| compound | space group | case | measured | method | remark | result |
|---|---|---|---|---|---|---|
| Rh4Zn3P | I4/mmm | - | - | PET-MAD-S 1.6 (machine-learned potential) | without LO-TO splitting | top optical phonon 284 cm⁻¹ |
| Rb₂SBr₄ | I4/mmm, tetragonal | - | - | HSE | - | volume 39 Å³ per atom |
| MgAl2Se4 | Aem2 | - | - | MS-PBEl | doubtful: it includes the strain energy of another functional's geometry | energy of formation -1.0 eV per atom |
| PbSiO₃ (lead metasilicate) | Pmmn, orthorhombic | - | - | r2SCANh | - | calculated smallest direct gap 4.638 eV; median energy of the optical transitions 8.745 eV |
| CsRbPdSe₂ | Imm2, orthorhombic | - | - | GGA-PBEsol | - | volume 30 Å³ per atom |
| CaLaYCu₆ | P6/mmm, hexagonal | - | - | PBEsol+U | - | density of states within about 0.4 eV of the Fermi level 0.609 states/eV per atom |
| EuCuSF | P4/nmm, tetragonal | uniaxially strained by -1% along [001] | - | GGA-PBEsol | - | mean transverse strain 0.334 % |
| CsMg₂Hg₂As₃ | Pmmm, orthorhombic | - | - | SevenNet-l3i5 (machine-learned potential) | - | bulk modulus 23 GPa |
| WPt₇ | Fm-3m, cubic | - | - | PET-OMat-S (machine-learned potential) | - | lowest optical phonon at the zone centre (negative if imaginary) 25.72 cm⁻¹ |
| LuNb₂Al₄ | I4/mmm, tetragonal | +1% equibiaxial strain in (001) | - | r2SCAN+SOC | - | calculated band gap 0.0 eV |
| HgZn₆S₇ | R3m, rhombohedral | - | - | HSE | - | energy of formation -0.8 eV per atom |
| IrPt6Ag3 | P3m1 | - | - | HSE | - | volume 16 Å³ per atom |
| MoCo₄Cu | I422, tetragonal | - | - | r²SCAN | - | volume 13 Å³ per atom |
| Ga₂AlAs₃ | Cmc2₁, orthorhombic | ordering with Cmc21 symmetry, 33% of pairs unlike | - | HLE17 | - | calculated band gap 1.1 eV |
| C₁₆H₁₄IN₃S₂ | P1, triclinic | 6 GPa | - | r2SCAN+D3(BJ)-ATM | doubtful | hole mass (harmonic mean over directions) 5.569 m_e |
| ZrCuAl | Imma, orthorhombic | - | - | r²SCAN | - | lattice constant a 5.114 Å; lattice constant b 5.244 Å; lattice constant c 7.238 Å; density 6.220 g/cm³; mean distance to the nearest neighbour 2.711 Å; shortest distance from Cu to its first shell of neighbours 2.557 Å |
| NOClF₄ | I4cm, tetragonal | 0.5 GPa | - | PET-MAD-S 1.6+D3(BJ) (machine-learned potential) | - | volume 14 Å³ per atom |
| Fe₃Sn | P6₃/mmc, hexagonal | -0.5% equibiaxial strain in (10-10) | Fe3Sn (P63/mmc): net moment = 1.7 μB/atom (at 2 K, by SQUID magnetometry, on a single crystal) | TM | - | net moment 1.7 μB per atom |
| Zr6MoCu | Pmmm | - | - | MACE-MPA-0 (machine-learned potential) | without LO-TO splitting | top optical phonon 146 cm⁻¹ |
| ordered PbS₀.₅Se₀.₂₅Te₀.₂₅ | R3m, rhombohedral | - | - | GGA-PBEsol | - | calculated band gap 0.3 eV |
| ordered AlP₀.₆₂₅Sb₀.₃₇₅ | Amm2, orthorhombic | - | - | GGA-PBEsol | without LO-TO splitting | top optical phonon 424 cm⁻¹ |
| In₆P₄AsSb | P3m1, trigonal | -3% equibiaxial strain in (0001) | - | rMS-RPBEl | - | volume 27 Å³ per atom |
| Ba₂NiZn₃Si₂ | P3m1, trigonal | - | - | SG4 | - | density of states within about 0.2 eV of the Fermi level 0.525 states/eV per atom |
| RhPdP | P4/nmm, tetragonal | - | - | SCAN+rVV10 | - | energy of formation -0.7 eV per atom |
| Be₄FeSn | F-43m, cubic | - | - | AM05 | without LO-TO splitting | top optical phonon 759 cm⁻¹ |
| EuOBr | P4/nmm | - | - | rev-vdW-DF2 | - | net moment 2.0 μB per atom |
| PbHg₂Zn₃Se₆ | Pmm2, orthorhombic | - | - | r²SCAN | - | volume 27 Å³ per atom |
| CrIBr₂ | C2, monoclinic | ↑↓↑↓ spin stacking of (001) planes | - | HSE12 | doubtful: it includes the strain energy of another functional's geometry | energy relative to the ferromagnetic start -1.11 meV per Cr atom |
| Y₆IrO₁₂ | R-3, rhombohedral | - | - | r2SCANh | - | largest spin moment on one atom 1.733 μB |
| AgCu₃Sn₃ | I4mm, tetragonal | - | - | HSE | - | calculated band gap 0.0 eV |
| TaCu₃ | P-6m2, hexagonal | - | - | EAM (force field) | without LO-TO splitting | top optical phonon 244 cm⁻¹ |
| Au₁₂In₃Sn | P4/mmm, tetragonal | - | - | HSE | - | density of states within about 0.4 eV of the Fermi level 0.275 states/eV per atom |